Computed values

Ti substituting for Sn in Sc3SnO (C2/m) (1 in 6) was studied in WC (remark: doubtful: it includes the strain energy of another functional's geometry), where its energy of substitution equals 1.47 eV.

A slab cut parallel to the (10-10) plane of Mg3Sc3Pd2Au (about 12 Å thick (on the ordered crystal's own axes)) was studied in optB86b-vdW, where its electron work function equals 3.66 eV.

Within HSE06, tricobalt boride (Pnma) is found to have a density of states within about 0.4 eV of the Fermi energy of 0.325 states/eV per atom, a spin polarization near the Fermi level of -39.42 % and a largest on-site spin moment of 1.818 μ_B. As measured, it has an ordered moment of 1.116 μB (for Co, saturation magnetization).

Hf4S5Se2Te (Cm) was studied in rVV10 (remark: doubtful: the average over energy may be far from the value at the Fermi level itself, and can even change the other way), where its density of states within about 0.4 eV of the Fermi energy equals 0.156 states/eV per atom.

Ni2Cu3Al3 (P-62m) was studied in EAM (force field), where its lowest optical-branch frequency at the BZ center (negative for an imaginary mode) equals 56.11 cm^-1.

Within rVV10, the Ga_As defect in Sb2AsS2 (C2/m) (1 in 6) is found to have a density of states within about 0.4 eV of the Fermi energy of 0.058 states/eV per atom.

Within r2SCAN, HfTi5C3N3 (P4mm) is found to have a lattice parameter along the a axis of 3.080 Å and a c-axis lattice parameter of 12.96 Å.

Within HSE06, L12-ordered CrPt3(311) (3.5 Å film) (remark: doubtful: it includes the strain energy of another functional's geometry) is found to have a surface energy per unit area of 1.95 J/m².

The (001) surface of Cr2Rh3Pt4 (C2/m) (15.3 Å film) was studied in PBEsol (remark: not the ground state), where its total magnetic moment per atom equals 0.30 μ_B/atom.

The V_Ag^{×} defect (site 3 of 4) in Ag5Cu3 (P-4m2) (32-atom cell, Cu-rich) was studied in SevenNet-0 (machine-learned potential), where its formation energy E_f equals 0.73 eV.

A 2D form of VSnPtS6 (Cm) (1 layer) was studied in HSE06+D3(BJ) (remark: doubtful), where its E_vac − E_CBM equals 6.06 eV.

Within HSE06, the V_Ca^{×} defect (17-fold site) in Ca3Mg3In8 (C2/m) (28-atom cell) is found to have a density of states within about 0.4 eV of the Fermi energy of 0.296 states/eV per atom.

Within PBEsol, YSc7 (Fm-3m) is found to have a density of states within about 0.4 eV of the Fermi energy of 1.760 states/eV per atom.

Within r2SCAN, the Al_Si^{×} defect in RuAl6Si2 (P31m) (27-atom cell, from the pure elements) is found to have a formation energy E_f of 0.43 eV.

Within HSE06, Ta6SnAu (Pm-3) is found to have an atomic volume of 18.1 Å3/atom.

Within HSE06, ordered AgCl0.5Br0.5(110) (I-42d) (8.5 Å film) is found to have a calculated direct band gap of 2.822 eV.